DFT results

Calculations on naquite (iron monosilicide) (external pressure of 12 GPa) with DFT-PBEsol yield a lattice constant a of 4.341 Å, a density of 6.817 g/cm³, a mean distance to the nearest neighbour of 2.234 Å, a shortest distance from Fe to its first shell of neighbours of 2.234 Å, a longest distance from Fe to its first shell of neighbours of 2.664 Å and a change in volume of -4.391 %. Experimentally, FeSi (P213) at ambient pressure has a = 4.483 Å. Experimentally, FeSi (ε (cubic), P213) at ambient pressure has a density of 6.2 g/cm³ (300 K). With DFT-PBEsol, we obtain for NiAs-type PtSn (space group P63/mmc) a lowest optical phonon at the zone centre (negative if imaginary) of 76.83 cm⁻¹, a resistivity from phonons at 300 K (in the basal plane) of 6.172 μΩ cm, a resistivity from phonons at 300 K (along c) of 14.19 μΩ cm, an electron-phonon coupling constant λ of 0.349 and an electrons' mean free path at 300 K of 14.16 nm.